## cerium fluorosulfide (P63/mmc)
PET-OMat-S (machine-learned potential) results
volume: 19 Å³/atom
experiment: CeSF (P4/nmm): volume = 18.45 Å³/atom (diffraction)

## LaYNi2Ge4 (lanthanum yttrium nickel germanide) (Amm2), ε_biax = +1.5% in the (001) plane
PET-OMAD-S (machine-learned potential) results
volume: 18 Å³/atom

## V5Ru3 (P4/mmm), +2.25% biaxial strain in the (001) plane
PBEsol results
volume: 13 Å³/atom

## Sr2Co2In (Immm), spins ferromagnetic
PBEsol results
volume: 23 Å³/atom

## Ir-Hg-Ga compound Ir4HgGa3 (P4/mmm)
SCAN+rVV10 results
volume: 14 Å³/atom

## CaIrO3-type Ga2O3 (Cmcm)
SevenNet-0 (machine-learned potential) results
volume: 10 Å³/atom
experiment: Ga2O3 (C2/m): volume = 10.44 Å³/atom (273 K, diffraction)

## Ag2GeS3 (Cmc21), -3.6% axial strain in the [010] direction
PET-MAD-S 1.6 (machine-learned potential) results
volume: 22 Å³/atom
experiment: unstrained Ag2GeS3 (Cmc21): volume = 22.06 Å³/atom (diffraction)

## SnSi5 (P2/c)
r²SCAN results
volume: 22 Å³/atom

## ordered ScSn0.75Ge0.25 (Pmm2)
PBEsol results
volume: 22 Å³/atom

## W3MoO12 (I4mm), -2.4% uniaxial strain along [100]
PET-OMAD-S (machine-learned potential) results
volume: 14 Å³/atom

## Pt3AgRu4 (P2/m)
PBEsol results
volume: 14 Å³/atom

## BaPd2As2 (P4/mmm), at 3 GPa
PET-OMat-S (machine-learned potential) results
volume: 22 Å³/atom

## MnTa2Se4 (C2/m)
PET-OMat-S (machine-learned potential) results
volume: 20 Å³/atom

## KAlSe2O8 (P-3m1), at 8 GPa
CHGNet 0.3.0 (machine-learned potential) results
volume: 13 Å³/atom

## Pd-In compound PdIn (Pnma)
r²SCAN results
volume: 18 Å³/atom

## Sc4CoPd2Zn (R-3m)
PBEsol results
volume: 17 Å³/atom

## GeIn2O6Zn (R3)
MACE-MPA-0+D3(BJ) (machine-learned potential) results
volume: 11 Å³/atom

## Ni4Rh (I4/m)
SevenNet-l3i5 (machine-learned potential) results
volume: 12 Å³/atom

## CoCuFeGeSn (Pmma), parallel spins
PBEsol results
volume: 14 Å³/atom

## Ta-Rh compound Ta2Rh3 (I4/mmm)
PBEsol results
volume: 15 Å³/atom

## BaNiO2 (Cmcm), +0.8% biaxial strain in the (100) plane
MACE-MPA-0 (machine-learned potential) results
volume: 17 Å³/atom
experiment: unstrained BaNiO2 (Cmcm): volume = 15.58 Å³/atom (diffraction)

## Ni-Pt-Al compound Ni2PtAl5 (Imm2)
BEEF-vdW results
volume: 14 Å³/atom

## Ag-Pd compound Ag3Pd5 (C2/m), ordering with C2/m symmetry, 54% of pairs unlike
PBEsol results
volume: 15 Å³/atom

## silver indium selenide (P3m1)
PBEsol results
volume: 28 Å³/atom
experiment: AgInSe2 (I-42d): volume = 27.00 Å³/atom (diffraction)